Calculated properties

With MACE-MPA-0 (machine-learned potential), we obtain for Fe$_{3}$MnLa$_{4}$Si$_{4}$ (space group P$\bar{4}$m2, no. 115) (+4.5% (110) biaxial strain) a cell volume per atom of 21 Å³ per atom.

Calculations on WSnO$_{5}$ (space group Pm, no. 6) (at 5 GPa) with PBEsol yield a cell volume per atom of 12 Å³ per atom.

With PBE, we obtain for Al$_{2}$CoRu (space group Fm$\bar{3}$m, no. 225) a cell length a of 5.869 angstrom, a crystal density of 7.030 g/cm^3 and a mean NN distance of 2.541 angstrom.

With PBE, we obtain for GeSi5 (space group Pmma) (at 1.5 GPa) (remark: without LO-TO splitting) an ω$_{max}$(Γ) of 501 1/cm.

Calculations on TaHfSr$_{2}$O$_{6}$ (space group P4/mmm, no. 123) with PBE yield a N(E) within ~0.2 eV of E$_{F}$ of 0.209 states/eV per atom.

With PBEsol, we obtain for TiZrHfGeO$_{8}$ (space group I$\bar{4}$, no. 82) (uniaxially strained by +0.75% along [001]) an energy difference ΔE with respect to the unstrained lattice of 0.436 meV per atom and a σ (uniaxial, tension positive) of 2.034 GPa.

With MACE-MPA-0 (machine-learned potential), we obtain for TiZrPbSrO$_{6}$ (space group P4mm, no. 99) (uniaxially strained by -1.5% along [001]) a cell volume per atom of 14 Å³ per atom.

Measurements on TiO2 (I41/amd) find a band gap of 3.2 eV (anatase). With PBEsol, we obtain for anatase TiO$_{2}$ (space group I4$_{1}$/amd, no. 141) (initial space group C2/c) a computed band gap E$_{g}$ of 2.1 eV.

With MACE-MPA-0 (machine-learned potential), we obtain for Mo$_{2}$Nb$_{2}$Ge$_{3}$Si$_{5}$ (space group Amm2, no. 38) (remark: without LO-TO splitting) an ω$_{max}$(Γ) of 354 1/cm.

Calculations on Pb2ZnF6 (space group I4/mmm) with rVV10 yield a minimum optical phonon frequency ω$_{min}$ at the Γ point (imaginary modes negative) of -47.07 1/cm.

Calculations on a two-dimensional (2D) nanosheet of GeSb$_{2}$Se$_{2}$Te$_{2}$ with LDA yield a minimum optical phonon frequency ω$_{min}$ at the Γ point (imaginary modes negative) of 37.83 1/cm.

Calculations on Hf3TiO8 (space group P-43m) with PBEsol+U yield a computed lowest direct bandgap of 3.856 eV.

Calculations on ScBiSeTe$_{2}$ (space group R3m, no. 160) with GW (G0W0@PBE) yield a computed band gap E$_{g}$ of 0.9 eV.

Calculations on Sn4Se3S (space group Pm-3m) (+2.4% biaxial strain in the (111) plane) with SevenNet-0 (machine-learned potential) yield an energy difference ΔE with respect to the unstrained lattice of 4.493 meV per atom and an average in-plane stress (tensile positive) of 1.101 GPa.

With revTPSS, we obtain for NbTaNa$_{2}$O$_{6}$ (space group P4/mmm, no. 123) (uniaxially strained by -4.5% along [100]) (remark: doubtful) an average electron effective mass of 0.36 m_e.

With PBEsol, we obtain for LiNb2AgO6 (space group R32) (on the lattice of LiOs2AgO6) a computed lowest direct bandgap of 1.475 eV.

With PBEsol, we obtain for LuH$_{3}$O$_{3}$ (space group P6$_{3}$, no. 173) a computed lowest direct bandgap of 3.792 eV.

Calculations on WC-type MoC with r2SCAN yield a cell volume per atom of 10 Å³ per atom.

Calculations on Zr2S3Se (space group P3m1) with PET-OMat-S+D3(BJ) (machine-learned potential) yield a Hill shear modulus of 27.38 GPa, a modulus of elasticity (Hill average) of 66.96 GPa, a C$_{11}$ of 125.4 GPa, a C$_{12}$ of 29.36 GPa, a C$_{13}$ of 10.81 GPa and a C$_{33}$ of 50.65 GPa.

With PET-MAD-S 1.6 (machine-learned potential), we obtain for Hf$_{2}$SeSF$_{4}$ (space group P4/mmm, no. 123) an enthalpy of formation of -3.0 eV/atom.

In the lab, GaTe0.5Se0.5 (alloy, monoclinic, C2/m) shows a band gap of 1.8 eV (nanostructure, photoluminescence). With HSE06@PBE, we obtain for Ga2TeSe (space group P3m1) (+1.6% uniaxial strain along [11-20]) a computed band gap E$_{g}$ of 0.3 eV.

Calculations on Te-I (uniaxially strained by -1% along [1$\bar{1}$00]) with MACE-MPA-0+D3(BJ) (machine-learned potential) (remark: doubtful: it relaxed to a cell whose proportions differ from the given one's by over 8%) yield an energy difference ΔE with respect to the unstrained lattice of 0.180 meV per atom and a σ (uniaxial, tension positive) of -0.182 GPa.

Calculations on TaMo3Se8 (space group P-6m2) with GFN1-xTB (tight binding) yield a N(E) within ~0.4 eV of E$_{F}$ of 0.287 states/eV per atom.

Calculations on MgBa$_{2}$B$_{6}$O$_{12}$ (space group R$\bar{3}$, no. 148) (at 1.5 GPa) with PBE yield an average electron effective mass of 0.53 m_e.